As₂Ga₄NSb in Pmm2 was studied in r2SCAN, where its volume equals 20.8 Å3/atom.

Within PBEsol, GaIn₂N₃ in Pm (uniaxial strain ε = +2.4% along [010]) is found to have a strain energy of 4.038 meV atom⁻¹ and a uniaxial stress (+ tensile, − compressive) of 3.894 GPa.

NbO₆Sr₂Ti in P4/mmm ([110]–[001] shear strain: +0.75%) was studied in CHGNet 0.3.0 (machine-learned potential), where its strain energy equals 0.099 meV atom⁻¹ and its shearing stress (τ) equals 0.341 GPa.

Within r2SCAN, BaHf₂O₆Sr in P4/mmm is found to have a calculated minimum direct band gap of 4.512 eV.

Within PBEsol, B3P2As in I-4m2 (+0.5% uniaxial strain along [100]) is found to have a calculated minimum direct band gap of 0.929 eV.

As₈Ga₅In₃ in Pm was studied in LDA, where its calculated bandgap energy equals 0.00 eV.

Measurements on Bi2Se3 (R-3m) find a volume of 28.38 Å³/atom (diffraction). Within PBE+D3(BJ), rhombohedral Bi₂Se₃ is found to have a volume of 28.2 Å3/atom.

Within PBEsol, OY in F-43m (+2% (110) biaxial strain, out-of-plane dimension fixed) is found to have a DOS within ~0.2 eV of EF of 0.805 states/eV per atom, a Fermi velocity averaged over the Fermi surface of 3.797 10⁵ m/s, a strain energy of 10.86 meV atom⁻¹ and a half-trace of the in-plane stress tensor (compression negative) of 4.884 GPa.

GeSc₂Se₂Te₂ in R3m was studied in LDA, where its volume equals 25.3 Å3/atom.

Within SevenNet-l3i5 (machine-learned potential), NiSi₂ in Fm-3m ([001]–[110] shear strain: +2.25%) (remark: without LO-TO splitting) is found to have a maximum zone-center phonon frequency (no LO-TO splitting) of 275 1/cm.

Within PBE, a sheet of Sn2ZnO3 (+2% biaxial strain in its plane) is found to have a conduction band minimum below the vacuum level of 2.87 eV.

HfTa3 in Cmmm (-3% uniaxial strain along [001]) was studied in PBEsol, where its DOS within ~0.2 eV of EF equals 1.485 states/eV per atom, its strain energy equals 7.806 meV atom⁻¹ and its uniaxial stress (+ tensile, − compressive) equals -4.588 GPa.

Experimentally, InSe (phase not stated) has a formation enthalpy of -28.2 kcal/mol, or -0.611 eV/atom (298 K, combustion calorimetry). rock-salt InSe was studied in SevenNet-l3i5 (machine-learned potential) (remark: doubtful: it includes the strain energy of another functional's geometry), where its formation energy equals -0.42 eV per atom.

In the lab, unstrained TiO2 (anatase, I41/amd) shows a hole mass of 0.8 m_e (298 K). brookite TiO2 in Pbca (+1.6% biaxial strain in the (010) plane) was studied in PBE+U, where its hole conductivity effective mass (directional harmonic mean) equals 1.621 m0.

Within PBEsol, linzhiite (FeSi₂) is found to have a lowest q = 0 optical phonon frequency ν_opt (minus sign if imaginary) of 229.7 1/cm.

Cr₈FeO₁₆Zn₃ in Pmm2 was studied in PBE+U, where its formation energy equals -2.25 eV per atom.

Sc3InN4 in R-3m (-3% biaxial strain in the (0001) plane) was studied in PBEsol, where its calculated minimum direct band gap equals 1.319 eV.

GeV₅W₃ in Fmm2 was studied in SevenNet-0 (machine-learned potential), where its compression modulus equals 216 GPa.

Within PET-OMat-S (machine-learned potential), Hf₂N₅Ti₃ in I4/mmm (uniaxial strain ε = +1.2% along [001]) is found to have a strain energy of 2.103 meV atom⁻¹ and a uniaxial stress (+ tensile, − compressive) of 5.082 GPa.

EuHfO₆SrZr in F-43m (under an applied pressure of 6 GPa) was studied in PBE, where its volume equals 13.8 Å3/atom.

Au₄GeIn in P-6m2 (at the lattice parameters of Li₄InGe) was studied in BLYP, where its DOS within ~0.2 eV of EF equals 0.313 states/eV per atom.

In₂NSb in P-4m2 was studied in r2SCAN, where its volume equals 24.0 Å3/atom.

MgO₂Zn in P3m1 (under an applied pressure of 10 GPa) was studied in PBE, where its electron band mass equals 0.27 m0.

Within RPBE, S₈Sn₃Zr in R-3m (uniaxial strain ε = -3% along [0001]) is found to have an electron band mass of 0.17 m0.